First-principles data

formula, symmetry, functional, result, observed
perovskite KNiF3, -, vdW-DF-cx, formation energy -2.25 eV/atom, -
orthorhombic Cs2CrO4, Pnma, vdW-DF2, unit cell dimension a 8.567 Å; b-axis length 6.454 Å; cell parameter along the c axis 11.450 Å, "a = 8.363, b = 6.226, c = 11.135 Å (diffraction, on the paper's own axes)"
hambergite (Be2(BO3)(OH)), -, revPBE+D3, electronic contribution to the dielectric constant 2.66, -
ilmenite MgTiO3, -, optB88-vdW, unit cell dimension a 5.077 Å; cell parameter along the c axis 13.947 Å, "a = 5.055, c = 13.894 Å (ilmenite-type rhombohedral, powder XRD)"